DFT results

Formula	Space group	Theory	V/N [Å3/atom]	observed
monoclinic Th2NaK3O6	C2/c	r²SCAN	17.8	volume 17.76 Å³/atom (diffraction)
monoclinic C4H12ORe	C2/c	r²SCAN+rVV10	8.6	volume 9.17 Å³/atom (150 K, diffraction)
orthorhombic PtMg2	Pnma	r²SCAN	18.1	-
rhombohedral ScSr2TeO6	R-3	r²SCAN	13.5	-
tetragonal SnAgCa2	P4/mmm	r²SCAN	26.6	-
K2CrNp2S6	C2/m	r²SCAN+rVV10	26.2	-
tetragonal GeO2	I4_1/amd	r²SCAN	10.3	GeO2 (P42/mnm): volume 9.26 Å³/atom (diffraction)
LiCrV(PO4)2(OH)2	P1	r²SCAN+U	10.2	-